Computed values

* Ti2Mo in I4/mmm: OFR2 (remark: doubtful: it includes the strain energy of another functional's geometry) ΔH$_f$ -0.05 eV per atom
* RbK3N4F2 in Cm, at 15 GPa: r²SCAN (remark: without LO-TO splitting) ω$_{max}$(Γ) 1998 cm⁻¹
* AgRbS in P4/nmm: PBEsol on HSE06 bands + spin-orbit coupling directionally averaged electron mobility at 300 K 90.24 cm2/V·s, in-plane (basal) electron mobility at 300 K 92.46 cm2/V·s, electron mobility along the c axis at 300 K 85.80 cm2/V·s
* RhTa in P4/mmm: r²SCAN ρ 15.04 g/cm3, nearest-neighbor distance averaged over all atoms 2.786 Å, cell parameter a 2.860 Å, c lattice constant 3.833 Å, average nearest-neighbor distance at the 12-coordinate Rh site 2.811 Å
* Ge5SSeTe3 in Cm, +1% biaxial strain in the (001) plane: HSE06 calculated band gap 0.73 eV
* Ca2V2O7 in P-1, -1% biaxial strain in the (001) plane: LDA calculated min. direct gap 2.877 eV; vs lab value: unstrained Ca2V2O7 (P-1): band gap = 2.67 eV (powder, UV-visible absorption edge)
* rock-salt SrO in Fm-3m, -1.6% uniaxial strain along [111]: PET-MAD-S 1.6 (machine-learned potential) ΔE vs. the undeformed cell 1.878 meV per atom, tension-positive uniaxial stress -2.140 GPa
* Ga$_2$BP$_3$ in I$\bar{4}$m2: AM05 hole conductivity effective mass (directional harmonic mean) 0.243 m₀
* La2TeH4 in R-3m: r²SCAN bulk modulus K 65 GPa
* B3 magnesium telluride: LDA calculated band gap 2.40 eV; vs lab value: band gap = 3.4 eV (zincblende, direct, low temperature)
* ZnHgBeSe$_3$ in Imm2: r²SCAN (remark: without LO-TO splitting) ω$_{max}$(Γ) 487 cm⁻¹
* TiPtS2Se2 in P3m1, -3% uniaxial strain along [1-100]: r2SCAN+D3(BJ) strain averaged over the two transverse directions 0.996 %